Computed values

When Sc$_{11}$Te$_{16}$ (C2/m) is calculated with r2SCAN+rVV10, the surface energy weighted by Wulff facet area fractions is 0.44 J/m2, the area fraction of the dominant facet family in the Wulff shape is 38 %, the Wulff shape flatness is 1.78, the elongation of the crystal's equilibrium form is 1.04, the ECS sphericity is 0.82 and the formation energy at a particle size of 5 nm is -1.297 eV/atom. We ran DD-RSH-CAM on ScAlO$_3$ (R3c) and found that its theoretical band gap is 8.44 eV. When KTaN$_2$ (10$\bar{1}$1) (R$\bar{3}$m) is calculated with r²SCAN, the surface energy γ is 0.80 J/m2. We ran a hybrid's calculation of manganese's light (HSE06 ΔSCF on r2SCAN+U's structure, scaled to measurement) on triclinic CaGe$_2$O$_5$ and found that its Mn²⁺ emission energy is 2.03 eV. We ran r²SCAN on CsBiMo$_2$O$_8$ (Pccm) and found that its net magnetic moment μ is 0.00 μB per atom. When Nb$_3$B$_2$ (P4/mbm) is calculated with r²SCAN, the shear modulus G is 176 GPa and the modulus of elasticity in tension is 426 GPa. When AgF$_3$ (P2$_1$/c) is calculated with r²SCAN, the density is 4.80 g/cc, the energy relative to competing phases is 18 meV per atom and the atomization energy per atom is 2.52 eV/atom. When Ag$_2$BiO$_4$ (P2/m) is calculated with r²SCAN, the shear modulus G is 21 GPa and the modulus of elasticity in tension is 50 GPa. When Ba$_2$SnSiAs$_4$ (C2/c) is calculated with r²SCAN, the average volume per atom is 29.7 Å³ per atom. We ran r2SCAN+rVV10 on TaPt$_2$S$_4$ (11$\bar{1}$) (C2/m) (remark: perhaps lowered by a distortion) and found that its surface energy γ is 0.24 J/m2. We ran G0W0 from r2SCAN on TaBO4 (I41/amd) (start: r²SCAN) and found that its smallest direct quasiparticle gap from G0W0 on top of r2SCAN is 5.66 eV and its direct QP gap minus fundamental QP gap (G_0W_0 from r2SCAN) is 0.04 eV. When the H$_\text{i}$ defect in KBa$_5$(BO$_3$)$_3$Te (I4/mcm) is calculated with the study of a defect (r2SCAN, against HSE06's band edges), the mid-gap defect formation energy in the most favourable chemical-potential limit is 0.65 eV. We ran r²SCAN on Fe$_2$Ga (Pnma) and found that its shear modulus G is 63 GPa and its modulus of elasticity in tension is 166 GPa. When ZnBeSi$_2$N$_4$ (I$\bar{4}$) is calculated with r²SCAN, the bulk elastic modulus is 224 GPa. We ran r²SCAN on CdAl$_3$PbAs$_5$ (2$\bar{1}$2) (P1) and found that its surface energy γ is 0.69 J/m2. When the (101) surface of AgCuGaAlS4 (P2221) is calculated with r2SCAN+rVV10, the surface energy γ is 0.66 J/m2. When Cd$_2$O(OH)F (0001) (R$\bar{3}$m) is calculated with HSE06, as a correction to r2SCAN+rVV10, the HSE06 ionization potential is 8.43 eV and the HSE06 electron affinity of the most stable surface is 6.02 eV. When Na$_3$AsTe$_3$ (P2$_1$3) is calculated with r2SCAN+rVV10, the density is 4.17 g/cc, the energy relative to competing phases is 10 meV per atom and the atomization energy per atom is 2.71 eV/atom. When Sc$_4$SbAs$_3$ (100) (Pm$\bar{3}$m) is calculated with r2SCAN+rVV10, the surface energy γ is 0.80 J/m2. We ran r²SCAN on Pb$_2$Si$_2$O$_7$ (C2) and found that its enthalpy of formation is -2.10 eV/atom. We ran r²SCAN on CaCu$_{31}$ (Pm$\bar{3}$m) (spin-unpolarized) and found that its enthalpy of formation is 0.04 eV/atom. When PdPtS2 (P42/m) is calculated with r2SCAN+rVV10, the net magnetic moment μ is 0.00 μB per atom. When the (01-12) surface of Ti2Ga3N (P-3m1) is calculated with r2SCAN+rVV10, the surface energy γ is 1.30 J/m2. When Mg$_3$WO$_6$ (R3) is calculated with HSE, the theoretical minimum direct energy gap is 5.01 eV and the theoretical band gap with SOC is 4.73 eV.